Simulation summary

formula  space group  method  incompressibility [GPa]  measured
MgRuSb  F-43m  r2SCAN+rVV10  114  -
Cu3AsS4  I-42m  r2SCAN  82  -
tetragonal Nb₂W₃  I4/mmm  r2SCAN  258  -
monoclinic Cu₂ZnSiSe₂S₂  C2  r2SCAN  80  -
Chevrel-phase Mo₃Se₄  -  r2SCAN  32  -
orthorhombic Ba₃Sn₅  Cmcm  PBEsol  34  -
orthorhombic ZnAlSbTe  Pmm2  r2SCAN+rVV10  53  -
orthorhombic Cu₂SnSe₂S  Cmc2₁  r2SCAN+rVV10  69  -
cubic ScCo₃C  Pm-3m  r2SCAN+rVV10  182  -
trigonal Y₂HfN₃  P-3m1  r2SCAN  205  -
triclinic Al₁₅Sn₈MoO₃₂  P1  r2SCAN  60  -
ScCrTeO6  P-31c  r2SCAN+U  179  -
orthorhombic Ca₅Al₂Sb₆  Pbam  r2SCAN  43  bulk modulus = 39.4 GPa (polycrystal, 300 K, ultrasonic sound velocities)
Pt5S4  P21/c  r2SCAN  164  -
orthorhombic Ba₃Ag₄Sn₄  Immm  r2SCAN+rVV10  49  -
cubic ordered Ga₀.₈₇₅Al₀.₁₂₅Bi  F-43m  r2SCAN+rVV10  45  -
hexagonal Ni₅Ge₂  P6₃cm  r2SCAN  197  -
rhombohedral Er₂InTe  R-3m  r2SCAN  61  -
tetragonal AgMgGaTe₃  I-42d  r2SCAN  42  -
M'-ErTaO₄  -  r2SCAN  163  -
monoclinic CuInTeS  Cc  r2SCAN  60  -
orthorhombic Y₂GeAs  Cmcm  r2SCAN  81  -
tetragonal Y₂PbS  I4₁/amd  r2SCAN  69  -
clinohedrite (CaZnSiO₄·H₂O)  -  PBEsol  95  -
rhombohedral NiTiF₆  R-3  r2SCAN+rVV10  34  -
triclinic Tl₁₆Hg₇TaTe₁₆  P1  r2SCAN+rVV10  23  -
ScPtCd  Cmcm  r2SCAN  115  -
tetragonal NaCuTe₂  P4/nmm  r2SCAN+rVV10  34  -
hexagonal TbFe₄B  P6/mmm  r2SCAN  151  -
DyMo4Tc2Se8  P-1  r2SCAN  79  -
orthorhombic BaY₂NiO₅  Immm  r2SCAN+U  144  -
L21 Au₂ZrIn  -  PBEsol  144  -